{"compound": "(001)-oriented ThCr2Si2-type BaRu2As2 surface", "system": "alternate slab termination", "method": "PBE", "surface energy [J/m2]": 0.79}
{"compound": "Li3SbO4", "space_group": "P2/c", "method": "r²SCAN", "hole self-trapping energy [eV]": 0.93, "depth of the self-trapped hole's level [eV]": 2.35}
{"compound": "(001)-oriented La2Co2GeSi surface", "space_group": "P4/nmm", "system": "spin-paired calculation", "method": "r²SCAN", "work function [eV]": 2.24}
{"compound": "BaCuSi", "space_group": "P63/mmc", "method": "PBE", "magnetic moment [μB/atom]": 0.00}
{"compound": "Ba5Nb2O10", "space_group": "C2", "system": "gap: HSE06, wavelength: 589, thickness: 500", "method": "r2SCAN with independent particles and HSE06's gap, where absorption reaches 1 per μm", "remark": "by direct transitions alone, 0.29 eV above the indirect gap", "photon energy at which absorption reaches 1 per μm [eV]": 4.28}
{"compound": "(10-17)-oriented SrYTe2 surface", "space_group": "R-3m", "method": "PBE", "surface energy [J/m2]": 0.46}
{"compound": "Mo3S6I2", "space_group": "P-62m", "method": "r2SCAN+D4", "formation energy [eV/atom]": -0.77}
{"compound": "antiperovskite Ba3SnO", "method": "r2SCAN+rVV10", "volume [Å³/atom]": 32.1, "expt.": "volume = 32.34 Å³/atom (diffraction)"}
{"compound": "rock-salt CrN", "method": "r²SCAN", "formation energy [eV/atom]": -0.86, "expt.": "formation enthalpy = -123 kJ/mol (298 K)"}
{"compound": "(11-1)-oriented AcThB2C2 surface", "space_group": "C2/m", "method": "r²SCAN", "surface energy [J/m2]": 1.11}
{"compound": "UCr2Si2", "space_group": "I4/mmm", "method": "PBE", "density [g/cm³]": 8.26, "energy above competing phases [meV/atom]": 106, "cohesive energy [eV/atom]": 4.97, "states at Fermi level [per eV per atom]": 1.29}
{"compound": "Ti4GaSi7", "space_group": "I-4m2", "method": "r²SCAN", "density [g/cm³]": 4.41, "energy above competing phases [meV/atom]": -2, "cohesive energy [eV/atom]": 5.07, "states at Fermi level [per eV per atom]": 0.26}
{"compound": "(111)-oriented CeRh surface", "space_group": "Cmcm", "method": "PBE", "work function [eV]": 3.22}
{"compound": "CuTcO4", "space_group": "Fd-3m", "method": "r²SCAN", "formation energy [eV/atom]": -1.24}
{"compound": "wurtzite ZnS", "space_group": "P63mc", "method": "r²SCAN", "formation energy [eV/atom]": -0.98, "expt.": "ZnS (zinc blende, F-43m): formation enthalpy = -203 kJ/mol (298 K)"}
{"compound": "solid solution of 50 mol% GaP in GaAs, Zn-doped at a level of 10^18.25 cm⁻³, grown under hydrogen (10^−1 bar, 550 °C, anion share 0.57) and thermally annealed at 550 °C", "method": "r2SCAN", "remark": "an upper limit", "log10 of the compensating charge per cm³": 12}